Simulation summary

| compound | space group | case | theory | remark | cell volume per atom [Å³/atom] | experiment |
|---|---|---|---|---|---|---|
| wurtz-stannite AgCd2GaSe4 | Pmn21 | - | r2SCAN | - | 26.9 | - |
| Cd3Mg6Zn | No. 8 | - | PBEsol | doubtful: it relaxed to a cell whose proportions differ from the given one's by over 8% | 21.4 | - |
| AgAl4CuSi2Sr2 | No. 5 | - | SG4 | - | 19.5 | - |
| CN3Nb2W2 | No. 25 | - | PET-OMAD-S (machine-learned potential) | - | 10.5 | - |
| As3Sc4Se | No. 221 | - | PBEsol | - | 19.8 | - |
| MgPb2Se2Te | No. 71 | - | LDA | - | 26.7 | - |
| FeIr7 | No. 225 | external pressure of 5 GPa | SevenNet-l3i5 (machine-learned potential) | not the ground state | 14.0 | - |
| ilmenite cadmium metastannate | - | - | r2SCAN+rVV10 | - | 12.9 | - |
| 2H-copper(I) aluminate | No. 194 | under biaxial strain of +0.8% in the (10-10) plane | HSEsol | - | 9.8 | unstrained CuAlO2 (P63/mmc): volume = 9.99 Å³/atom (diffraction) |
| AlAs3B2 | No. 8 | - | PBEsol | doubtful: it relaxed to a cell whose proportions differ from the given one's by over 8% | 16.4 | - |
| AlCoF5 | No. 71 | - | HSE06 | - | 11.7 | - |
| Be2Li2PSb | No. 99 | - | PET-OMAD-S (machine-learned potential) | - | 15.1 | - |
| Ge4SeTe3 | No. 160 | - | LDA | - | 24.6 | - |
| H6K2Sn | No. 225 | - | PBEsol | - | 14.6 | - |
| CRh2RuY | No. 123 | - | PBEsol | - | 13.9 | - |
| Al2BaO7Sb2 | No. 155 | ε_[11-20] = -1.2%, uniaxial | r2SCAN | - | 17.2 | - |
| Li2MgPbSSe3 | No. 1 | - | PET-OMAD-S (machine-learned potential) | - | 25.1 | - |
| MgRu2Sc3 | No. 123 | - | r2SCAN | - | 18.9 | - |
| PtTa4 | No. 69 | - | PET-OMAD-S (machine-learned potential) | - | 17.1 | - |
| Ge2MoTi2Zr | No. 99 | - | AM05 | - | 16.2 | - |
| GaHfIrMg | No. 216 | - | PET-OMAD-S (machine-learned potential) | - | 16.1 | - |
| AgMgO6Se2 | No. 12 | ε_[100] = -1.2%, uniaxial | PBEsol | - | 14.5 | - |
| BaCaSr4In2O2 | I4/mmm | - | LDA | - | 25.9 | - |
| AuCuIn4 | No. 97 | - | PBEsol | - | 20.4 | - |
| Cu5Rh | No. 10 | - | LDA | - | 11.3 | - |
| CoGaMnNb | No. 216 | - | PBEsol | - | 12.7 | - |
| LiPF6 | Fm-3m | - | PET-MAD-S 1.6 (machine-learned potential) | - | 12.0 | - |
| MoP (molybdenum monophosphide) | No. 187 | under biaxial strain of -2% in the (11-20) plane | HSE06 | - | 13.7 | unstrained MoP (P-6m2): volume = 14.35 Å³/atom (diffraction) |
| HfTe3 (hafnium tritelluride) | No. 11 | - | r2SCAN+D3(BJ)-ATM | - | 29.2 | - |
| At3Ga2 | No. 141 | - | SCAN+rVV10 | - | 35.9 | - |
| tetragonal BaPbO3 | I4/mcm | - | HSE06 | - | 15.5 | BaPbO3 (C2/m): volume = 15.47 Å³/atom (diffraction) |
| Co2PtTi3 | No. 123 | - | r2SCAN | doubtful | 14.0 | - |